crystal & space group & system & functional & remark & result & experiment \\
\hline
NiAs-type rhodium monotelluride & - & - & DFT-PBE & - & lowest optical phonon at the zone centre (negative if imaginary) 78.25 cm⁻¹ & - \\
NbMoN$_{2}$ & P4/mmm & - & DFT-PBEsol & - & lowest optical phonon at the zone centre (negative if imaginary) -346.2 cm⁻¹ & - \\
AlInSb$_{2}$ & P$\bar{4}$m2 & -1.5% equibiaxial strain in (001) & DFT-PBE & without LO-TO splitting & top optical phonon 308 cm⁻¹ & - \\
FeNi & Pm$\bar{3}$m & - & DFT-PBEsol & doubtful: the cell is unstable against strain in DFT & elastic constant C11 123.3 GPa; elastic constant C12 233.1 GPa; elastic constant C44 98.76 GPa & - \\
AlGaTi$_{2}$ & Pmmm & -2% equibiaxial strain in (001) & DFT (LDA) & - & density of states within about 0.2 eV of the Fermi level 0.831 states/eV per atom & - \\
hexagonal rubidium nickel fluoride & P6$_{3}$/mmc & - & PBE+U & - & lattice constant a 5.924 Å; lattice constant c 14.49 Å & a = 5.84, c = 14.308 Å (6H, single crystal, X-ray diffraction) \\
AlBNP & P3m1 & - & HSE06@PBE & - & theoretical smallest direct gap 2.168 eV & - \\
CsCl-type ruthenium aluminide & - & +1% equibiaxial strain in (001) & DFT (LDA) & - & density of states within about 0.2 eV of the Fermi level 0.800 states/eV per atom; mean Fermi velocity 5.516 10⁵ m/s & - \\
PbIn$_{3}$Ag$_{3}$Sb & Pm & - & PET-MAD-S 1.6 (machine-learned potential) & - & shear modulus (Hill average) 12.73 GPa; Young's modulus (Hill average) 35.45 GPa; Poisson's ratio (Hill average) 0.392; longitudinal speed of sound in a polycrystal 2.910 km/s; transverse speed of sound in a polycrystal 1.225 km/s; elastic Debye temperature 142.2 K & - \\
Sc$_{2}$YN$_{3}$ & C2/m & - & mBJ & - & theoretical band gap 1.0 eV & - \\
RbMg2AsSe & I-4m2 & - & DFT (LDA) & - & volume 31 Å³ per atom & - \\
Co$_{6}$NbTi & P$\bar{6}$m2 & [0001], [1$\bar{1}$00] shear strain component = +2.25% & MACE-MPA-0 (machine-learned potential) & - & energy relative to the unstrained cell 1.119 meV/atom; shear stress 1.316 GPa & - \\
Ti3Ta3C4N2 & P4mm & - & DFT-PBE & - & density of states within about 0.4 eV of the Fermi level 0.358 states/eV per atom & - \\
NbTaP$_{2}$ & Pc & - & DFT-PBEsol & - & volume 16 Å³ per atom & - \\
NiPtGeSi & Pmc2$_{1}$ & - & MACE-MPA-0 (machine-learned potential) & - & volume 14 Å³ per atom & - \\
SnTl$_{2}$Te$_{3}$ & C2/m & +2.4% equibiaxial strain in (001) & DFT (LDA) & - & energy relative to the unstrained cell 5.835 meV/atom; mean in-plane stress, positive in tension 1.133 GPa & - \\
monoclinic Ge4SSeTe2 & P2/m & - & PET-OMat-S (machine-learned potential) & - & lowest optical phonon at the zone centre (negative if imaginary) -118.9 cm⁻¹ & - \\
CuAl$_{2}$ (copper dialuminide) & I4/mmm & -1.2% equibiaxial strain in (001) & DFT-PBEsol & - & volume 14 Å³ per atom & unstrained CuAl2 (I4/mcm): volume = 14.96 Å³/atom (diffraction) \\
TlScSe$_{2}$ & R$\bar{3}$m & - & RPBE & - & volume 28 Å³ per atom & - \\
CdMgTe$_{2}$ & I$\bar{4}$2d & [001] axis strained uniaxially by +3% & DFT-PBEsol & - & lowest optical phonon at the zone centre (negative if imaginary) 39.81 cm⁻¹; mean electronic relative permittivity 6.940; long-wavelength refractive index (mean over directions) 2.635 & - \\
L12 Al$_{3}$Lu & Pm$\bar{3}$m & - & PBE+D3(BJ) & - & mean Fermi velocity 7.022 10⁵ m/s & - \\
GeSiO$_{4}$ & P$\bar{6}$m2 & at a pressure of 8 GPa & DFT-r2SCAN & - & change in volume -5.014 % & - \\
SnScSbS4 & I-4m2 & - & DFT-PBE & - & energy of formation -0.8 eV per atom & - \\
rock-salt BaTe & Fm-3m & -1.2% uniaxial strain along [001] & PET-OMat-S (machine-learned potential) & - & energy relative to the unstrained cell 1.350 meV/atom; uniaxial stress, positive in tension -0.826 GPa & - \\